DFT results

Ca3Y2Sb4 (Pc) | r²SCAN | formation energy -1.3 eV per atom
Ni₂YLaTe₅ (C2) | r2SCAN+rVV10 | computed band gap 0.0 eV
Bi₃SbTe₆ (P2₁/m) | HSE06, with r2SCAN's spin-orbit correction | computed band gap in the cell 0.56 eV
Pd₂NiF₆ (P4₂/mnm) | r2SCAN+U | formation energy -1.7 eV per atom
HfNa₂S₃ (Fddd) | r2SCANh | volume 21 Å³ per atom
(100) TiGaIn₃Fe₆MnO₁₈ surface (Pnn2) | r2SCAN+U | ionization energy 5.1 eV
alpha-Cu₂BaS₂ | r2SCAN+rVV10 | volume 19 Å³ per atom; vs expt.: volume 19.67 Å³/atom (diffraction)
PaCmFe₄ (P-3m1) | r²SCAN | bulk modulus 104 GPa